When a 2D sheet of TaNbTe₂Se₂ is calculated with r2SCAN, the electronic density of states near the Fermi level (within about 0.2 eV) is 0.636 states/eV per atom.
When rock-salt LiCl in Fm-3m is calculated with PBEsol (remark: doubtful), the hole eff. mass (directional harmonic avg.) is 1.109 mₑ.
We ran PET-MAD-S 1.6 (machine-learned potential) on lithium gold aluminum nitride (Li₂AuAlN₂) in Pmn2₁ and found that its atomic volume is 11.8 Å³ per atom.
When PdPb2 in I4/mcm (+3% biaxial strain in the (001) plane) is calculated with r2SCAN, the atomic volume is 24.5 Å³ per atom. Experimentally, unstrained PdPb2 (I4/mcm) has a volume of 22.95 Å³/atom (diffraction).
We ran r2SCAN on gallium aluminum arsenide (Ga₅AlAs₆) in P3m1 and found that its theoretical lowest direct bandgap is 1.060 eV.
We ran HSE06 on SnSi3O8 in Imm2 (remark: doubtful: it includes the strain energy of another functional's geometry) and found that its total energy with respect to the Cmmm-ordered phase is 4.838 meV atom⁻¹.
We ran AM05 on Ni₃Sn₄ intermetallic in C2/m (+1.6% equibiaxial strain in (010), other strain components zero) and found that its electronic density of states near the Fermi level (within about 0.2 eV) is 0.416 states/eV per atom.
We ran r2SCAN on Ag3CuNi2Sn2 in P-4m2 and found that its electronic density of states near the Fermi level (within about 0.2 eV) is 0.416 states/eV per atom.
When beta-tin(IV) nitride is calculated with SCAN, the atomic volume is 16.6 Å³ per atom.
We ran HSE06 on sodium arsenide in P6₃/mmc and found that its theoretical E_gap is 0.75 eV.
When gold aluminum selenide (AuAlSe₂) in Pmn2₁ (uniaxial [100] strain of -2.4%) is calculated with PBE+D3(BJ), the unit-cell parameter a is 3.833 Å, the lattice parameter b is 10.95 Å, the unit-cell parameter c is 4.436 Å, the crystallographic density D_x is 6.815 g/cm^3, the average nearest-neighbor distance ⟨d_NN⟩ is 2.440 Å and the smallest first-neighbour distance of selenium is 2.363 Å.
When HfZrTaN3 in P21/m is calculated with revTPSS (remark: doubtful: it includes the strain energy of another functional's geometry), the ΔE_f is -1.57 eV/atom.
When tungsten molybdenum nitride (WMoN₂) in Pmc2₁ is calculated with PBEsol (remark: without LO-TO splitting), the top zone-centre optical mode is 656 1/cm.
When Al₆PAs₅ in Pm is calculated with GFN1-xTB (tight binding) (remark: without LO-TO splitting), the top zone-centre optical mode is 406 1/cm.
We ran PBEsol on magnesium cadmium copper oxide (MgCdCu₂O₄) in Pm (Pm ordering, 62% unlike pairs) and found that its theoretical E_gap is 0.00 eV.
We ran PBEsol on Hf3Ti3C4 in P3m1 and found that its unit-cell parameter a is 3.163 Å, its unit-cell parameter c is 15.63 Å, its crystallographic density D_x is 8.914 g/cm^3 and its average nearest-neighbor distance ⟨d_NN⟩ is 2.158 Å.
We ran PBEsol on yttrium gallium nitride (YGaN₂) in P3m1 (remark: without LO-TO splitting) and found that its top zone-centre optical mode is 629 1/cm.
When perovskite-type YRh3B in Pm-3m (+4.5% biaxial strain in the (110) plane) is calculated with PBE, the electronic density of states near the Fermi level (within about 0.2 eV) is 0.738 states/eV per atom, the energy difference ΔE with respect to the unstrained lattice is 53.14 meV atom⁻¹ and the average in-plane normal stress (+ tensile, − compressive) is 11.93 GPa.
We ran PBE on holmium chromium gallium boride (Ho₂Cr₁₅Ga₂B₃) in R3̄m and found that its ΔE_f is 0.01 eV/atom.
When O3-sodium chromite in R3̄m is calculated with r2SCAN (remark: not the ground state; doubtful), the maximum local spin moment is 2.465 Bohr magnetons.
When indium niobate in Cmmm is calculated with HSE06, the theoretical E_gap is 3.54 eV.
We ran r2SCAN on Zr₅Sn₃ intermetallic in P6₃/mcm (remark: doubtful: the average over energy may be far from the value at the Fermi level itself, and can even change the other way) and found that its electronic density of states near the Fermi level (within about 0.4 eV) is 0.578 states/eV per atom.
When Sr2TiPbO6 in Amm2 is calculated with r2SCAN, the crystallographic density D_x is 6.300 g/cm^3, the average nearest-neighbor distance ⟨d_NN⟩ is 2.076 Å, the unit-cell parameter a is 8.051 Å, the lattice parameter b is 5.828 Å, the unit-cell parameter c is 5.913 Å and the avg. NN distance at the Sr site (11 neighbors) is 2.883 Å.
When tungsten molybdenum sulfide (WMoS₄) in P6̄m2 ((0001)-plane biaxial strain: +1%) is calculated with rev-vdW-DF2, the theoretical lowest direct bandgap is 1.430 eV. Experiment gives unstrained Mo0.5W0.5S2 (alloy, 2H, P63/mmc) a smallest direct gap of 1.94 eV (80 K, reflectance spectroscopy).